Computed values

| formula | space group | case | method | result | measured |
|---|---|---|---|---|---|
| Sr₂Zr₇O₁₆ | R3̄ | - | r2SCAN+rVV10 | mean atomic volume 12.7 Å³ per atom | - |
| Nd₅ThSb₆ | C2/m | - | r2SCAN+rVV10 | mean atomic volume 32.4 Å³ per atom | - |
| Hf3SnO8 | P1 | (11-1) surface | DFT-r2SCAN | surface energy γ 1.35 J/m² | - |
| MgIn2S4 | Fd-3m | - | Boltzmann equation in r2SCAN+rVV10 | Wigner coherence term as a fraction of the total lattice thermal conductivity at room temperature (r2SCAN, Boltzmann transport) 5.95 %; ratio of maximum to minimum directional lattice thermal conductivity at room temperature from the Boltzmann transport equation with the r2SCAN functional 1.00; lattice thermal conductivity along the least conductive direction at room temperature (BTE, r2SCAN) 7.02 W m-1 K-1; mean relative spectral width of the phonon modes at room temperature from Boltzmann transport theory at the r²SCAN level 2.00 %; r2SCAN BTE lattice thermal conductivity at room temperature, averaged over x, y and z 7.02 W m-1 K-1; average κ_lat (r2SCAN+vdW, 300 K, grain size 50 nm) 2.5 W m-1 K-1 | - |
| BaSnGe₃O₉ | P6̄c2 | - | AMSET without the carriers' screening of phonons (r2SCAN's bands fitted to HSE06's, with spin-orbit coupling) | AMSET electron drift mobility at T = 900 K 6 cm²/(V s); peak n-type thermoelectric power factor S²σ at 900 K from AMSET 1.9 μW/(cm K²); S (AMSET, ne = 10¹⁹ cm⁻³, T = 900 K) -315 uV/K; zT_max (n-type, 900 K, assumed κ_lat) 0.14; μe (AMSET, 900 K, second-best axis) 6 cm²/(V s); inverse electron lifetime due to polar phonons in the impurity-free crystal at 900 K 699.4 per ps | - |
| CdBe₄Te₅ | I4̄m2 | temperature: 300 | Boltzmann equation in the hybrid HSE06 | average lattice thermal conductivity at room temperature from the Boltzmann transport equation (HSE06) 12.27 W m-1 K-1; min. principal κL (300 K, BTE, HSE06) 6.00 W m-1 K-1; lattice thermal conductivity anisotropy ratio κ_max/κ_min at room temperature (BTE, HSE06) 2.57; HSE06-BTE average phonon linewidth normalized by frequency at room temperature 0.60 %; fractional contribution of the wave-like channel to κph at room temperature (BTE, HSE06 force constants) 0.68 % | - |
| MgMnSiO4 | Pnma | - | PBEsol+DMFT at 600 K with no U on the anions | E(α = 5 μm⁻¹) in DMFT (insulator) 5.4 eV; absorption coefficient at a wavelength of 633 nm from dynamical mean-field theory 0.0 per μm; DMFT reflectance at 633 nm 8 %; PM-state gap in the DMFT optical-response calculation 2.9 eV; solar-weighted absorptance of a 200 nm layer from dynamical mean-field theory 0.3 % | - |
| CaSc₂Te₄ | P2/m | temperature: 300, mass of: Sc, mass: 128.0 | Boltzmann equation in the hybrid HSE06, with Sc's mass set to 128 | ⟨κl⟩ (300 K, BTE, HSE06, one element assigned a different mass) 2.72 W m-1 K-1; lattice thermal conductivity along the most conductive direction at room temperature from the Boltzmann transport equation (HSE06, atomic mass of one element changed) 3.52 W m-1 K-1; smallest principal value of the HSE06 BTE lattice thermal conductivity tensor at room temperature with the mass of one element artificially altered 1.60 W m-1 K-1; phonon thermal conductivity anisotropy (highest/lowest direction) at room temperature from the Boltzmann equation in HSE06, with mass substitution on one element 2.20; average isotopically pure lattice thermal conductivity at room temperature (BTE, HSE06, atomic mass of one element changed) 2.75 W m-1 K-1; average phonon linewidth-to-frequency ratio at room temperature from the HSE06 Boltzmann transport equation with the mass of one element altered 1.54 % | - |
| SrHgAl | Pnma | - | DFT-r2SCAN | ρ 6.71 g/cm3; E_compound − E_competing phases 28 meV/atom; energy of cohesion 2.38 eV per atom; D(EF) 0.56 per eV per atom | - |
| CaAg₁₀Zn₂ | Fmmm | (113) slab | DFT-r2SCAN | surface energy γ 0.98 J/m² | - |
| Heusler Co₂MnSb | Fm3̄m | - | DFT-r2SCAN | ρ 9.18 g/cm3; E_compound − E_competing phases -9 meV/atom; energy of cohesion 3.97 eV per atom; D(EF) 0.20 per eV per atom | - |
| Ge(TeO3)2 | P21/c | - | r2SCANh | mean atomic volume 15.2 Å³ per atom | volume = 14.81 Å³/atom (293 K, diffraction) |